According to r2SCANh, CdHfO$_3$ (space group R3c, No. 161) has a calculated VBM–CBM gap of 4.0 eV.

At the PBE+D3 level, BiInSe$_3$ (space group P2$_1$/m, No. 11) shows a calculated VBM–CBM gap of 0.4 eV. Experimentally, BiInSe3 (alloy, R-3m) has a band gap of 0.85 eV (film, optical).

At the PBEsol level, the GeSc$_2$Se$_2$Te$_2$ (010) surface (space group Imm2, No. 44) (slab thickness = 8.5 Å) shows a calculated VBM–CBM gap of 0.5 eV.

According to r²SCAN, GaAlS3 (space group Cm) has a calculated VBM–CBM gap of 1.7 eV.

At the WC level, LiGaS2 (space group Pna21) shows a calculated VBM–CBM gap of 3.1 eV. In experiments on it, the band gap is 4.15 eV (orthorhombic Pna21, single crystal, optical absorption).

According to HSEsol, Fe$_2$TeSe$_3$ (space group Pm, No. 6) has a calculated VBM–CBM gap of 1.2 eV.

At the GLLB-SC level, a 2D form of Ga$_4$TeSe$_2$S (space group P2/m, No. 10) (2-layer stack) shows a calculated VBM–CBM gap of 2.3 eV.

According to r²SCAN, the cristobalite-type GeO$_2$ (001) surface (space group P4$_1$2$_1$2, No. 92) (slab thickness = 12.6 Å) has a calculated VBM–CBM gap of 2.7 eV. Experiment gives bulk GeO2 (rutile, P42/mnm) a band gap of 4.68 eV (10 K, optical absorption).

According to PBE, α-HGaO2 (space group Pnma) has a calculated VBM–CBM gap of 3.7 eV. In experiments on HGaO2 (α, Pnma), the optical gap is 5.27 eV (direct allowed transition, sol-gel dip-coated film on quartz, UV-VIS absorption).

At the LDA level, the CaAlAs (11$\bar{2}$0) surface (space group P3m1, No. 156) (slab thickness = 4.0 Å) shows a calculated VBM–CBM gap of 0.6 eV.

At the PBEsol level, Al3InP2AsSb (space group Pm) shows a calculated VBM–CBM gap of 0.6 eV.

According to PBEsol, the (0001) surface of ilmenite-type MgSnO3 (space group R-3) (14.1 Å film) has a calculated VBM–CBM gap of 2.9 eV. When MgSnO3 (phase not stated) is measured, the optical gap is 3.38 eV (film, direct allowed, spray-deposited from 1:1 Mg:Sn solution, annealed at 500 C, Tauc plot).

At the revPBE level, the MoCo$_2$B$_4$ (100) surface (space group Immm, No. 71) (slab thickness = 7.6 Å) shows a calculated VBM–CBM gap of 0.0 eV.

According to HSE06@PBE, the InGaAlAs$_3$ (11$\bar{2}$0) surface (space group P3m1, No. 156) (slab thickness = 8.2 Å) has a calculated VBM–CBM gap of 1.7 eV.

At the revPBE+SOC level, the TiNb (100) surface (space group Cmmm, No. 65) (slab thickness = 6.5 Å) shows a calculated VBM–CBM gap of 0.0 eV.

According to PBE, RhPt (space group P4/mmm, No. 123) has a calculated VBM–CBM gap of 0.0 eV.

According to HSE06, LN-type ZnTiO$_3$ has a calculated VBM–CBM gap of 4.5 eV. Experimentally, ZnTiO3 (R-3) has a band gap of 3.06 eV.

At the HSE06@PBE level, PbSiC$_2$ (space group P3m1, No. 156) shows a calculated VBM–CBM gap of 1.4 eV.

According to PBE, the MoFeCuMg (110) surface (space group P4mm, No. 99) (slab thickness = 7.5 Å) has a calculated VBM–CBM gap of 0.0 eV.

According to LDA, the TiSiC$_2$ (11$\bar{2}$0) surface (space group P6$_3$mc, No. 186) (slab thickness = 8.1 Å) has a calculated VBM–CBM gap of 0.6 eV.

According to optB88-vdW, a sheet of WMoTe4 (space group Pmma) (1 layer) has a calculated VBM–CBM gap of 1.1 eV.

At the HSEsol level, the MgZn$_3$O$_4$ (11$\bar{2}$0) surface (space group R3m, No. 160) (slab thickness = 8.1 Å) shows a calculated VBM–CBM gap of 3.2 eV. As measured, Mg0.25Zn0.75O (alloy, wurtzite, P63mc) has a band gap of 3.8 eV (film, 300 K, optical absorption).

According to HSE06@PBE, the Si (001) surface (space group C2/m, No. 12) (d$_{slab}$ = 7.9 Å, hydrogen termination) has a calculated VBM–CBM gap of 1.7 eV. Experiment gives bulk Si (adamantine, Fd-3m) a band gap of 1.12 eV (300 K).

According to HSE06@PBE, HfZrBr$_2$Cl$_6$ (space group P1, No. 1) has a calculated VBM–CBM gap of 4.7 eV.

At the PBE level, the (10-10) surface of wurtzite ZnO (space group P63mc) (5.7 Å film) shows a calculated VBM–CBM gap of 1.3 eV. Measurements on bulk ZnO (hexagonal, P63mc) find a band gap of 3.3 eV.

According to LDA, the NaCl-type InTe (110) surface (slab thickness = 17.4 Å) has a calculated VBM–CBM gap of 0.0 eV. As measured, bulk InTe (tetragonal TlSe-type, I4/mcm) has a band gap of 0.4 eV (77 K, scanning tunnelling spectroscopy).

According to HSE06, trigonal SbI$_3$ has a calculated VBM–CBM gap of 2.6 eV. Measurements on SbI3 (R-3) find a band gap of 2.1 eV (single crystal, 295 K, optical absorption).

According to HSEsol, ZnTe has a calculated VBM–CBM gap of 1.9 eV. When it is measured, the band gap is 2.26 eV (bulk).

At the LDA level, the alpha-cristobalite-like CO$_2$ (001) surface (slab thickness = 16.9 Å) shows a calculated VBM–CBM gap of 5.5 eV.

At the PBE level, the (001) surface plane of clausthalite (PbSe) (slab thickness = 6.2 Å) shows a calculated VBM–CBM gap of 1.3 eV. In experiments on bulk PbSe (rocksalt, Fm-3m), the band gap is 0.18 eV (82 K, optical absorption).

According to PBE, Li$_2$CuO$_2$ (space group Immm, No. 71) has a calculated VBM–CBM gap of 0.0 eV.

At the PBE level, the Li$_2$CrO$_3$ (001) surface (space group C2/c, No. 15) (slab thickness = 7.0 Å) shows a calculated VBM–CBM gap of 0.3 eV.